Simulation summary

Within DFT-r2SCAN, PdZr2Sc [No. 63] is found to have a V/N of 21.1 Å³ per atom. ScMg2KS4 [No. 164] was studied in DFT-r2SCAN, where its V/N equals 22.9 Å³ per atom. Within DFT-r2SCAN, Lu2Si2O7 [C2/m] is found to have a V/N of 12.5 Å³ per atom. When Lu2Si2O7 (C2/m) is measured, the volume is 12.51 Å³/atom (293 K, diffraction). YCaB3O7 [No. 35] was studied in DFT-r2SCAN, where its V/N equals 9.3 Å³ per atom. In2BeTe4 [No. 82] was studied in DFT-r2SCAN, where its V/N equals 32.4 Å³ per atom. WBi3Sr3NaO12 [No. 1] was studied in DFT-r2SCAN, where its V/N equals 15.1 Å³ per atom. Al2Cu3 [No. 164] was studied in DFT-r2SCAN, where its V/N equals 13.9 Å³ per atom. Within DFT-r2SCAN, A-type Sc2O3 is found to have a V/N of 11.0 Å³ per atom. Experimentally, Sc2O3 (Ia-3) has a volume of 11.92 Å³/atom (diffraction). SrMg2N2 [P63/mmc] was studied in DFT-HSE06, where its V/N equals 14.2 Å³ per atom. LiPtAl2 [Fm-3m] was studied in DFT-PBEsol, where its V/N equals 13.8 Å³ per atom. Measurements on LiPtAl2 (Fm-3m) find a volume of 13.44 Å³/atom (diffraction). Within r²SCANh, chalcopyrite ZnSiAs2 is found to have a V/N of 21.4 Å³ per atom. Within r²SCAN+rVV10, SnBeSb2 [No. 122] is found to have a V/N of 27.8 Å³ per atom.